Computed values

In the lab, Mo2Se3Te (alloy, P63/mmc) shows an optical gap of 1.42 eV (1 layer, photoluminescence peak). At the DFT-PBEsol level, trigonal Mo₂Se₃Te (space group P3m1) (uniaxial strain ε = +0.75% along [0001]) shows a calculated bandgap of 0.6 eV.
According to WC, orthorhombic Ni₃Cu₃Sn₂ (space group Pmm2) (at 6 GPa) has a calculated bandgap of 0.0 eV.